Calculated properties

r2SCAN gives monoclinic Y<sub>4</sub>Hf<sub>3</sub>Si<sub>3</sub>O<sub>18</sub> in Cm, No. 8 a V/N of 12.0 Å^3/atom.
SG4 gives hexagonal CsY<sub>2</sub>TlTe<sub>4</sub> in P-6m2, No. 187 a V/N of 35.1 Å^3/atom.
r2SCAN gives tetragonal Mn<sub>2</sub>Mo<sub>3</sub>Pt<sub>2</sub>Ni<sub>3</sub> in P4/mmm, No. 123 ((110) biaxial strain, ε = -1%) (remark: doubtful) a V/N of 13.5 Å^3/atom.
EAM (force field) gives monoclinic FeCoPdNi in P2/m, No. 10 a V/N of 12.2 Å^3/atom.
GFN1-xTB (tight binding) predicts that rutile (titanium(IV) oxide) has a V/N of 9.3 Å^3/atom. Experimentally, it has a volume of 10.38 Å³/atom (diffraction).
r2SCAN predicts that rhombohedral Li<sub>2</sub>InBiCl<sub>6</sub> in R-3, No. 148 has a V/N of 28.7 Å^3/atom.
PBEsol gives tetragonal Ir<sub>5</sub>CuAl<sub>4</sub> in P4/mmm, No. 123 ((001) biaxial strain, ε = -1%) a V/N of 13.1 Å^3/atom.
r2SCAN predicts that tetragonal Sr<sub>3</sub>Sc<sub>2</sub>O<sub>7</sub> in I4/mmm, No. 139 ((001) biaxial strain, ε = -0.75%) has a V/N of 14.4 Å^3/atom.
MS2 gives half-Heusler ScNiSb a V/N of 18.4 Å^3/atom.
PBEsol gives monoclinic Cu<sub>2</sub>CdSnS<sub>2</sub>Se<sub>2</sub> in C2, No. 5 a V/N of 22.4 Å^3/atom.
PET-OMat-S (machine-learned potential) gives orthorhombic ScRh<sub>4</sub>Ga<sub>3</sub> in Pmmm, No. 47 a V/N of 14.6 Å^3/atom.
r2SCAN predicts that trigonal InAl<sub>5</sub>As<sub>3</sub>P<sub>3</sub> in P3m1, No. 156 (uniaxial strain ε = -1.5% along [11-20]) has a V/N of 22.3 Å^3/atom.
BLYP predicts that trigonal SrLaZn<sub>2</sub>Si<sub>2</sub> in P-3m1, No. 164 ((0001) biaxial strain, ε = +1.5%) has a V/N of 25.1 Å^3/atom.
PBEsol predicts that rhombohedral Sc<sub>5</sub>SeP<sub>4</sub> in R-3m, No. 166 has a V/N of 18.4 Å^3/atom.
PBEsol predicts that tetragonal Ti<sub>4</sub>Mn<sub>3</sub>Fe in P4/mmm, No. 123 ((100) biaxial strain, ε = +2%) has a V/N of 12.9 Å^3/atom.
r2SCAN gives Ru2Ni in Cmcm a V/N of 12.6 Å^3/atom.
PBEsol predicts that rhombohedral Ga<sub>7</sub>P<sub>2</sub>Bi<sub>2</sub>Sb<sub>3</sub> in R3m, No. 160 has a V/N of 26.9 Å^3/atom.
SOGGA11 gives tetragonal Nb<sub>5</sub>MoSn<sub>2</sub> in P-4m2, No. 115 ((001) biaxial strain, ε = -2%) a V/N of 18.0 Å^3/atom.
HSE06 predicts that MnRh2Ga4 in P4/mmm has a V/N of 15.2 Å^3/atom.
PBEsol predicts that trigonal ordered In<sub>0.25</sub>Al<sub>0.75</sub>Sb<sub>0.25</sub>As<sub>0.75</sub> in P3m1, No. 156 has a V/N of 25.7 Å^3/atom.
PBEsol predicts that Pd9AgBi2 in P4/mmm (at 6 GPa) has a V/N of 15.7 Å^3/atom.
rVV10 gives monoclinic VNi<sub>2</sub>S<sub>6</sub> in C2/m, No. 12 a V/N of 17.9 Å^3/atom.
rev-vdW-DF2 predicts that monoclinic auric chloride (AuCl<sub>3</sub>) in P2<sub>1</sub>/c, No. 14 (pressurized to 1.5 GPa) has a V/N of 24.0 Å^3/atom. In experiments on AuCl3 (P21/c) at ambient pressure, the volume is 26.81 Å³/atom (diffraction).
PBEsol gives trigonal ordered Cd<sub>0.375</sub>Zn<sub>0.625</sub>S<sub>0.75</sub>Te<sub>0.25</sub> in P3m1, No. 156 ((0001) biaxial strain, ε = +0.8%) a V/N of 23.6 Å^3/atom.